DFT results

With SCAN, we obtain for cubic BaNbO3 (at 15 GPa) a computed band gap Eg of 0.0 eV.
With r²SCAN, we obtain for Mg2Cd3SeS4 (No. 8) a longitudinal wave velocity of the polycrystalline aggregate of 4.553 km/s, a vt (polycrystal) of 2.135 km/s and a θD from the mean sound velocity of 244.9 K.
With PET-OMat-S (machine-learned potential), we obtain for Ga2AlSb2As (No. 44) (remark: without LO-TO splitting) a highest optical phonon frequency at Γ of 312 1/cm.
Calculations on VNiPt2 (No. 123) with PBEsol yield a lowest optical phonon frequency at Γ (imaginary shown as negative) of 92.71 1/cm.
With revPBE0, we obtain for beta-mercury sulfide (No. 216) (under +1.2% shear between [110] and [001]) a computed band gap Eg of 1.1 eV. In the lab, HgS (F-43m) shows an optical gap of 0.54 eV (film, absorption edge from transmission and reflection).
Calculations on AlGaPSb (Cc) with LDA yield a volume of 24 Å^3/atom.
Calculations on Li4CuNBrCl (Imm2) (+1% biaxial strain in the (010) plane, other dimensions held) with r2SCAN+D4 yield an average ε∞ of 3.989 and an orientationally averaged refractive index in the long-wavelength limit of 1.997.
Calculations on MgAu2Sn (No. 225) with PBEsol yield a lowest optical phonon frequency at Γ (imaginary shown as negative) of 61.93 1/cm.
With PET-OMat-S (machine-learned potential), we obtain for LaYAg2 (No. 225) an E_form of -0.3 eV per atom.
Calculations on KGaSnS4 (No. 82) with PBEsol yield an E_form of -0.7 eV per atom.
With LDA, we obtain for Pt3Zn5 (No. 65) a N(E) within ~0.2 eV of EF of 0.259 states/eV per atom.
Calculations on MgZrIrIn (No. 216) with PBEsol yield a computed band gap Eg of 0.8 eV.
Calculations on MgHgTh2N4 (No. 25) with HSE06 (remark: without LO-TO splitting) yield a highest optical phonon frequency at Γ of 562 1/cm.
With HSE06, we obtain for Na2InGaTe4 (No. 121) a volume of 36 Å^3/atom.
Calculations on weberite-type La3TaO7 (-3% [010] uniaxial strain, lateral dimensions fixed) with BLYP yield a computed band gap Eg of 3.4 eV. In experiments on unstrained La3TaO7 (orthorhombic weberite, Cmcm), the band gap is 4.6 eV.
With HSE06, we obtain for AgMg2GaO4 (I-42m) (+2.25% shear strain between [001] and [100]) a computed lowest direct band-gap energy E_dir of 2.918 eV, an energy relative to the unstrained structure of 1.194 meV atom⁻¹ and a shear stress σs of 1.340 GPa.
Calculations on Zr2SSe3 (No. 12) with rVV10 yield a volume of 25 Å^3/atom.
Calculations on In6ZnGeN8 (No. 111) with r2SCAN+D3(BJ) yield a volume of 14 Å^3/atom.
With PET-OMat-S (machine-learned potential), we obtain for AlB2PAs2 (No. 44) (uniaxial strain ε = +3.6% along [010]) an energy relative to the unstrained structure of 12.39 meV atom⁻¹ and a uniaxial stress (tension positive) of 6.674 GPa.
With r²SCAN, we obtain for Mg2Zn3O5 (No. 166) a unit cell dimension a of 3.005 Å, a lattice parameter c of 36.67 Å, a calculated density of 5.641 g/cm3 and a mean nearest-neighbour (NN) spacing of 2.113 Å.
Calculations on CuGaI4 (I-4) (at 0.5 GPa) with r²SCAN yield a volume of 36 Å^3/atom. In the lab, CuGaI4 (I-4) at ambient pressure shows a volume of 35.91 Å³/atom (diffraction).
With MACE-MPA-0 (machine-learned potential), we obtain for Ag7Si (Fm-3m) a modulus of rigidity (Hill average) of 22.83 GPa, a Young's modulus (Voigt–Reuss–Hill average) of 62.65 GPa, an elastic tensor component C11 of 97.36 GPa, an elastic tensor component C12 of 73.85 GPa, an elastic tensor component C44 of 35.52 GPa and a polycrystalline Poisson's ratio ν (Hill average) of 0.372.
Calculations on anti-ThCr2Si2-type La2BiO2 (-1.6% biaxial strain parallel to (001)) with PBEsol yield a volume of 22 Å^3/atom.
With PBEsol, we obtain for GeSi3 (No. 122) (uniaxial strain ε = +3% along [100]) (remark: without LO-TO splitting) a highest optical phonon frequency at Γ of 483 1/cm. As measured, Si0.75Ge0.25 (diamond-type random alloy, Fd-3m) has a highest zone-centre phonon of 502 cm⁻¹ (film, 300 K, Raman scattering).
With r²SCAN, we obtain for Hg2Zn3SSe4 (No. 160) (in the Cd2Zn3SSe4 lattice) a mean nearest-neighbour (NN) spacing of 2.450 Å and a ⟨dNN⟩ (Hg site, 4-fold coordination) of 2.598 Å.
With r²SCAN, we obtain for InGa4AlSb6 (No. 156) (remark: doubtful: the gap is so narrow that the bands may be inverted) a hole eff. mass (directional harmonic avg.) of 0.080 m₀.
Calculations on LiN3 (R-3m) with PBEsol yield a volume of 11 Å^3/atom.
With r2SCAN0, we obtain for Al3AsSb2 (No. 156) a computed lowest direct band-gap energy E_dir of 1.893 eV.
Calculations on BaGa2Po4 (No. 97) with r²SCAN yield an E_form of -0.7 eV per atom.
Calculations on ZrHfN2 (No. 187) (in the ZrMoN2 lattice) with r²SCAN yield a computed band gap Eg of 0.0 eV.
Calculations on cubic BaMoO3 (uniaxial strain ε = -0.5% along [001]) with LAK yield a volume of 14 Å^3/atom.
Calculations on Mg3Zn3SnO8 (C2/m) (on the lattice of Mg3Zn3GeO8) with PBEsol yield a static relative permittivity of 13.